Simulation summary

[r²SCAN] hexagonal scandium monoselenide [P6₃/mmc]: density of states within about 0.2 eV of the Fermi level = 0.593 states/eV per atom, mean Fermi velocity = 4.034 10⁵ m/s, shear modulus (Hill average) = 52.75 GPa, Young's modulus (Hill average) = 131.6 GPa, elastic constant C11 = 134.2 GPa, elastic constant C12 = 41.69 GPa
[r²SCAN] monoclinic NiCoZr₂ [P2₁/m], at 12 GPa: volume = 15.2 Å³ per atom
[GGA-PBEsol] Li2Ca2Br3Cl3 [P1]: volume = 25.0 Å³ per atom
[vdW-DF2] In2Ga3BP6 [Pmm2]: volume = 22.3 Å³ per atom
[HSE06] gamma-cuprous bromide: theoretical smallest direct gap = 2.127 eV [expt.: band gap 3.08 eV (γ, cubic, direct, at low temperature)]
[PBEsol on HSE06 bands+SOC] wurtzite boron phosphide [P6₃mc] (remark: doubtful): electron mobility at 300 K (mean over directions) = 3582 cm²/(V s), electron mobility at 300 K (in the basal plane) = 2838 cm²/(V s), electron mobility at 300 K (along c) = 5068 cm²/(V s), electron mobility at 300 K (along the stress) = 2838 cm²/(V s), electron mobility at 300 K (across the stress, on average) = 3953 cm²/(V s), hole mobility at 300 K (mean over directions) = 2028 cm²/(V s) [expt.: BP (F-43m): electron mobility 120 cm²/(V s) (300 K, drift mobility, purest material), hole mobility 500 cm²/(V s) (1e+18 carriers per cm³, 295 K); BP (zincblende, F-43m): electron mobility 40 cm²/(V s) (300 K, approximate)]
[GGA-PBEsol] MoRh2Zn [P4/mmm]: elastic constant C13 = 184.3 GPa, elastic constant C33 = 303.2 GPa, elastic constant C44 = 147.6 GPa, Drude plasma energy (mean over directions) = 6.461 eV, Drude plasma energy (in the basal plane) = 6.566 eV, Drude plasma energy (along c) = 6.247 eV
[r²SCAN] orthorhombic Pd₃Cs₂Se₄ [Fmmm]: theoretical band gap = 1.23 eV